S (P2_1/c) by PET-OMat-S+D3(BJ) (machine-learned potential) => volume 23.2 Å³/atom [measured: volume 26.50 Å³/atom (diffraction)]
NiCo6Ag (P4/mmm), at 9 GPa by GGA-PBEsol => volume 10.8 Å³/atom
CrCl3 (Pm-3m) by r²SCAN (remark: not the ground state) => volume 26.0 Å³/atom [measured: CrCl3 (P3212): volume 22.60 Å³/atom (diffraction)]
La2Hf2O5Se2 (I4/mmm), +1.5% biaxial strain in the (001) plane by r²SCAN => volume 18.7 Å³/atom
TaW7 (C2/m) by PET-MAD-S 1.6 (machine-learned potential) => volume 16.2 Å³/atom
chalcopyrite AgAlSe2 by WC => volume 24.1 Å³/atom [measured: volume 23.83 Å³/atom (diffraction)]
LaYO3 (Imma), +2% biaxial strain in the (100) plane by PET-OMat-S (machine-learned potential) => volume 16.1 Å³/atom
cubic ScPb2TaO6 by GGA-PBEsol => volume 13.3 Å³/atom
V2C (Pnma) by OFR2 => volume 10.7 Å³/atom [measured: V2C (Pbcn): volume 10.99 Å³/atom (diffraction)]
Fe3Ru5 (P2/m) by MACE-MPA-0 (machine-learned potential) => volume 13.0 Å³/atom
rock-salt InAs (Fm-3m), at 4 GPa by SevenNet-0 (machine-learned potential) => volume 22.4 Å³/atom [measured: InAs (F-43m) at ambient pressure: volume 27.79 Å³/atom (diffraction)]
Pb4SSe2Te (P-4m2) by MACE-MPA-0+D3(BJ) (machine-learned potential) (remark: doubtful: it relaxed to a cell whose proportions differ from the given one's by over 8%) => volume 40.6 Å³/atom